Simulation summary

## Cs₂PbCl₂At₂ [I4/mmm, no. 139], (100) slab, 11.3-Å-thick slab
DFT-LDA results
ionization potential (IP): 5.46 eV

## ZrO2 [Pca21], H substituting for O (4-fold site), 6.25% H
TPSS results
M_tot per cell: 0.999 Bohr magnetons
largest on-site spin moment: 0.175 Bohr magnetons

## La2ZrScBiSb [Imm2]
r2SCAN meta-GGA results
mean atomic volume: 29.3 A^3/atom

## In₂Sn₃S₇ [P2₁/m, no. 11], neutral Sn-site vacancy (V_Sn) (site 2 of 3), 48-atom supercell, elemental reference states
PET-OMat-S (machine-learned potential) results
energy of formation: 1.41 eV

## chalcopyrite AgAlS2 [I-42d]
r2SCAN+D4 results
calculated largest energy gap near the Fermi level: 2.552 eV
calculated HOMO-LUMO gap: 2.552 eV
experimental value: band gap = 3.19 eV (single crystal, 300 K, thermoreflectance)

## FeNi₂ [I4/mmm, no. 139]
EAM (force field) results
remark: without LO-TO splitting
highest phonon wavenumber at q = 0 (without LO–TO splitting): 431 cm⁻¹

## TiZnIn₂ [P4/mmm, no. 123]
HSE06 hybrid DFT results
mean density of states in a window of roughly ±0.4 eV centred on E_F: 0.277 states/eV per atom
Voigt–Reuss–Hill shear modulus: 52.98 GPa
isotropic Young's modulus in the Voigt–Reuss–Hill (VRH) scheme: 133.5 GPa
C11: 168.2 GPa
C12: 53.49 GPa
C13: 55.72 GPa

## CdZnSnO4 [Pmma]
r2SCAN meta-GGA results
cell parameter a: 6.186 Å
b-axis length: 3.262 Å
lattice parameter c: 8.966 Å

## Cd₄OF₆ [P4₂/nmc, no. 137], neutral F-site vacancy (V_F) (site 1 of 2), simulation box of 44 atoms
HSE06 hybrid DFT results
calculated largest energy gap near the Fermi level: 3.262 eV
calculated HOMO-LUMO gap: 0.000 eV

## BaMg₂Au [R3m, no. 160], (11-20) slab, 9.6-Å-thick slab
r2SCAN+SOC results
mean density of states in a window of roughly ±0.2 eV centred on E_F: 0.739 states/eV per atom

## Ag2In2Te3Se [Pc]
GGA-PBEsol results
remark: doubtful: the gap is so narrow that the bands may be crossed or inverted
calculated energy band gap: 0.14 eV

## SrLaCu₂As₂ [P-3m1, no. 164]
GGA-PBEsol results
mean density of states in a window of roughly ±0.2 eV centred on E_F: 0.356 states/eV per atom
Voigt–Reuss–Hill shear modulus: 50.37 GPa
isotropic Young's modulus in the Voigt–Reuss–Hill (VRH) scheme: 124.4 GPa
C11: 169.8 GPa
C12: 52.25 GPa
C13: 41.73 GPa

## B2 CoAl [Pm-3m, no. 221]
HSE06 hybrid DFT results
mean density of states in a window of roughly ±0.4 eV centred on E_F: 0.255 states/eV per atom

## FeIr₃ [Pm-3m, no. 221], substitutional Pt impurity at the Ir site (Pt_Ir), 8.33% Pt doping
r2SCAN meta-GGA results
remark: doubtful
M_tot per cell: 15.46 Bohr magnetons
largest on-site spin moment: 3.318 Bohr magnetons

## Ta2NbSi2 [P4/mbm]
r2SCAN+rVV10 results
calculated energy band gap: 0.00 eV

## Y10In3Sn3 [P-62m], neutral Y vacancy (next to 3 In, 3 Sn and 2 Y), 32-atom cell, from the pure elements
r2SCAN meta-GGA results
energy of formation: 2.91 eV